{"formula": "rock-salt HfN", "sg": "Fm-3m", "case": "at 5 GPa", "xc": "DFT (LDA)", "density of electronic states g(E) within roughly 0.2 eV on either side of the Fermi level [states/eV per atom]": 0.286, "mean Fermi velocity ⟨vF⟩ [10⁵ m/s]": 11.46, "intraband plasma frequency ωp (isotropic average) [eV]": 9.617, "direction-averaged ρλ [10⁻¹⁶ Ω m²]": 6.325, "expt.": "HfN (Fm-3m): plasma energy 8.09 eV (film, 295 K, Drude-Lorentz fit to published optical spectra)"}
{"formula": "rock salt TiC", "xc": "WC", "heat of formation [eV/atom]": -0.94, "expt.": "formation enthalpy -183.5 kJ/mol (298 K)"}
{"formula": "ordered Cd₀.₅Zn₀.₅S", "sg": "No. 115", "xc": "DFT-PBEsol", "c13 [GPa]": 60.41, "c33 [GPa]": 93.00, "c44 [GPa]": 33.71, "Hill-averaged Poisson ratio": 0.344, "longitudinal acoustic velocity (polycrystalline average) [km s⁻¹]": 4.713, "transverse sound velocity vt of the polycrystalline aggregate [km s⁻¹]": 2.299}
{"formula": "zinc blende CdS", "case": "+3% biaxial strain in the (001) plane", "xc": "HSE06@PBE", "calculated min. direct gap [eV]": 1.853, "expt.": "unstrained CdS (zincblende, F-43m): band gap 2.4 eV (300 K, direct)"}
{"formula": "Mg₂La", "sg": "No. 227", "case": "on the lattice of LaAl2", "xc": "DFT-PBEsol", "electrical resistivity at 300 K [micro-ohm cm]": 40.5}
{"formula": "wurtzite MgSe", "sg": "P63mc", "xc": "PBE0@PBE", "calculated min. direct gap [eV]": 4.255, "expt.": "MgSe (zinc blende, F-43m): band gap 4.05 eV (300 K)"}
{"formula": "ordered Si₀.₅Ge₀.₅", "sg": "No. 187", "xc": "GW (G₀W₀@PBE)", "calculated bandgap [eV]": 0.86, "expt.": "Si0.5Ge0.5 (alloy, amorphous): optical gap 1.45 eV (film, hydrogenated a-Si,Ge:H, about 50 at.% Ge, glow discharge, Tauc plot)"}
{"formula": "AgCd", "sg": "No. 221", "case": "on the lattice of MgAg", "xc": "LAK", "density of electronic states g(E) within roughly 0.2 eV on either side of the Fermi level [states/eV per atom]": 0.248, "mean Fermi velocity ⟨vF⟩ [10⁵ m/s]": 15.03, "Voigt–Reuss–Hill shear modulus [GPa]": 25.31, "polycrystalline Young's modulus (Hill) [GPa]": 69.96, "c11 [GPa]": 106.5, "c12 [GPa]": 94.92}